DFT results

formula & symmetry & case & method & remark & atomic volume [Å3/atom] & measured \\
\hline
rutile GeO2 & P42/mnm & - & WC & - & 9.5 & volume = 9.21 Å³/atom (diffraction) \\
L12 TaCo3 & Pm-3m, no. 221 & +1.5% biaxial strain in the (111) plane & EAM (force field) & - & 12.6 & unstrained TaCo3 (Pm-3m): volume = 12.36 Å³/atom (diffraction) \\
hexagonal CdTe & - & - & PET-OMat-S (machine-learned potential) & - & 36.4 & CdTe (F-43m): volume = 34.01 Å³/atom (diffraction) \\
SiO2 & Cc, no. 9 & - & DFT-r2SCAN & - & 15.1 & volume = 14.74 Å³/atom (diffraction) \\
Co5Ni2Cu & P3m1 & - & EAM (force field) & - & 11.2 & - \\
indium gallium aluminum antimonide (InGa2Al3Sb6) & Pm, no. 6 & - & DFT-PBEsol & - & 29.9 & - \\
Pt4S3Se3Te2 & Pm, no. 6 & - & PET-OMat-S (machine-learned potential) & doubtful: it relaxed to a cell whose proportions differ from the given one's by over 8% & 23.8 & - \\
hcp Cd & P63/mmc & +2.25% uniaxial strain along [11-20] & PET-MAD-S 1.6 (machine-learned potential) & - & 22.2 & unstrained Cd (P63/mmc): volume = 21.59 Å³/atom (diffraction) \\
GeSi5 & Pmma, no. 51 & - & GFN1-xTB (tight binding) & - & 22.4 & - \\
rock-salt VC & - & - & GFN1-xTB (tight binding) & - & 8.8 & volume = 9.14 Å³/atom (diffraction) \\
hexagonal diamond Sn & P63/mmc, no. 194 & - & DFT-PBEsol & - & 34.8 & Sn (I41/amd): volume = 27.06 Å³/atom (298 K, diffraction) \\
WSSe & P-6m2, no. 187 & - & r2SCAN+rVV10 & - & 19.3 & - \\
titanium iron hafnium germanide (Ti2Fe2Hf2Ge5) & Ibam, no. 72 & - & DFT-PBE & - & 15.7 & - \\
2H-LiNbS2 & - & at 2 GPa & DFT-PBE & - & 15.5 & LiNbS2 (P63/mmc) at ambient pressure: volume = 15.49 Å³/atom (diffraction) \\
tin platinum sulfide (SnPtS4) & P2/m, no. 10 & -0.75% biaxial strain in the (001) plane & PBE+D3(BJ) & - & 19.8 & - \\
Ga5N2As3 & Imm2 & at 3 GPa & PET-OMat-S (machine-learned potential) & - & 17.6 & - \\